| compound | symmetry | system | functional | remark | result | measured |
|---|---|---|---|---|---|---|
| Ti$_3$Co$_2$Cu | P4/mmm, tetragonal | (001) plane strained biaxially by +3%, remaining dimensions unchanged | DFT-LDA | - | density of states within about 0.2 eV of the Fermi energy 1.258 states/eV per atom; highest spin moment of any atom 0.000 μ_B | - |
| CsScHgBr$_6$ | P312, trigonal | pressurized to 1 GPa | r2SCAN meta-GGA | - | average volume per atom 36.9 Å³ per atom | - |
| Ta2NbWRu2 | Cmmm | - | HSE06 hybrid DFT | - | calculated bandgap 0.00 eV | - |
| Ba$_2$Ga$_3$Si | P6/mmm, hexagonal | - | HISS | - | average volume per atom 27.7 Å³ per atom | - |
| Nb$_5$Ga | P2/m, monoclinic | - | HSE06 hybrid DFT | without LO-TO splitting | top zone-centre optical mode 243 cm-1 | - |
| HfTa$_2$WO$_{10}$ | P4mm, tetragonal | - | DFT-LDA | - | effective mass of electrons 0.92 m_0 | - |
| In3Sc2Au2Zn | P-4m2 | - | DFT (PBEsol) | - | average volume per atom 19.3 Å³ per atom | - |
| Nb$_6$C$_2$ON$_3$ | Cm, monoclinic | biaxially strained by -2.4% in the (001) plane | MS-PBEl | - | density of states within about 0.4 eV of the Fermi energy 0.149 states/eV per atom | - |
| CsCl-type YZn | - | pressurized to 1 GPa | LDA+SOC | - | density of states within about 0.2 eV of the Fermi energy 1.186 states/eV per atom; ⟨v$_F$⟩ 2.743 10⁵ m/s | - |
| MnCuGa | P6$_3$/mmc, hexagonal | biaxially strained by +2.4% in the (11-20) plane | HSE06 hybrid DFT | - | average volume per atom 15.2 Å³ per atom | - |
| CSi$_{13}$ | R3m, rhombohedral | - | GFN1-xTB (tight binding) | doubtful: so small a gap may close between the k-points | calculated bandgap 0.09 eV | - |
| Zr$_2$Ru$_3$IrSi$_3$ | Amm2, orthorhombic | - | DFT (PBEsol) | - | dimensionless electron–phonon coupling λ$_{el}$-ph 0.430; mean free path of electrons at room temperature 3.415 nm | - |
| Zr$_2$AlC MAX phase | P6$_3$/mmc, hexagonal | - | DFT (PBEsol) | - | basal-plane resistivity due to electron-phonon scattering at room temperature 14.43 μΩ cm; phonon-limited resistivity along the c axis at room temperature 60.94 μΩ cm; dimensionless electron–phonon coupling λ$_{el}$-ph 0.242; mean free path of electrons at room temperature 10.22 nm | - |
| SnPd$_2$Cu | Fm-3m, cubic | - | MACE-MPA-0 (machine-learned potential) | - | lowest ω$_{opt}$(Γ) (< 0 if imaginary) 110.4 cm-1 | - |
| LuZnGa$_5$ | P4/mmm, tetragonal | - | HISS | - | calculated bandgap 0.00 eV | - |
| SrZnO2 | R-3m | -1.2% biaxial strain in the (0001) plane | r2SCAN meta-GGA | - | average volume per atom 18.6 Å³ per atom | unstrained SrZnO2 (Pnma): volume = 13.90 Å³/atom (diffraction) |